* orthorhombic Sn7ZnO8 (Pmm2, No. 25), (001) plane strained biaxially by -1.5%: r2SCAN+D3(BJ) unit cell dimension a 3.758 Å, b-axis length 7.447 Å, length of lattice vector c 9.608 Å, volumetric mass density 6.327 g/cm³, mean NN distance 2.144 Å, shortest O–neighbor distance in the first coordination shell 1.989 Å
* orthorhombic LuGe2 (Cmmm, No. 65), (100) plane strained biaxially by -1%: DFT (PBEsol) calculated bandgap 0.00 eV; vs observed: unstrained LuGe2 (ZrSi2 type, Cmcm): band gap 0 eV (a metal, no gap)
* tetragonal Ba2ScTaO6 (P4/mmm, No. 123): HSE03 calculated bandgap 2.11 eV; vs observed: Ba2ScTaO6 (Fm-3m): band gap 4.66 eV (powder, diffuse reflectance)
* KLuF4 (R-3m): DFT (PBE) (remark: without LO-TO splitting) highest optical phonon frequency at Γ 451 cm^-1
* ScInAl2N4 (Pm): DFT (PBE) cell volume per atom 12.7 Å^3/atom
* rhombohedral CuAlTi2O6 (R3, No. 146), +2.4% (0001) biaxial strain, out-of-plane dimension fixed: HSEsol calculated bandgap 2.27 eV
* CeMg (Pm-3m), +2.4% uniaxial strain along [001], other dimensions held: PW91 (remark: doubtful) DOS within ~0.2 eV of E_F 3.659 states/eV per atom
* trigonal Hg3S2Se (P-3m1, No. 164), lattice fixed to that of Pb3S2Se: r2SCAN+rVV10 (remark: doubtful) electronic density of states at the Fermi level N(E_F) 0.562 states/eV per atom
* trigonal magnesium germanium nitride (P3m1, No. 156): HSE06 hybrid DFT calculated minimum direct energy gap 1.448 eV; vs observed: MgGeN2 (Pna21): band gap 4.28 eV (film, optical transmittance)
* monoclinic Cd2Zn2Se3Te (Cm, No. 8): HSE06@PBE calculated bandgap 1.10 eV
* GaInPSb (R3m), +1.6% uniaxial strain along [0001]: DFT (PBEsol) average lateral strain -0.315 %
* W2IrPt (Pmm2), -2.25% biaxial strain in the (100) plane: DFT (PBEsol) cell volume per atom 14.5 Å^3/atom
* MgO (Fm-3m): DFT (PBEsol) (remark: without LO-TO splitting) highest optical phonon frequency at Γ 388 cm^-1; vs observed: highest zone-centre phonon 396 cm⁻¹ (rocksalt, single crystal, 300 K, infrared spectroscopic ellipsometry)
* orthorhombic Zr3SiO8 (Immm, No. 71): HSE06@PBE calculated minimum direct energy gap 4.416 eV
* hexagonal Y10NiIn3 (P6_3/mmc, No. 194): DFT (PBE) net magnetic moment μ 0.00 μ_B/atom
* orthorhombic PdPtS2 (Pmmm, No. 47), Pmmm configuration, 67% heteroatomic pairs: HSEsol (remark: doubtful: it includes the strain energy of another functional's geometry) ΔE relative to the Pmm2 configuration 0.830 meV atom⁻¹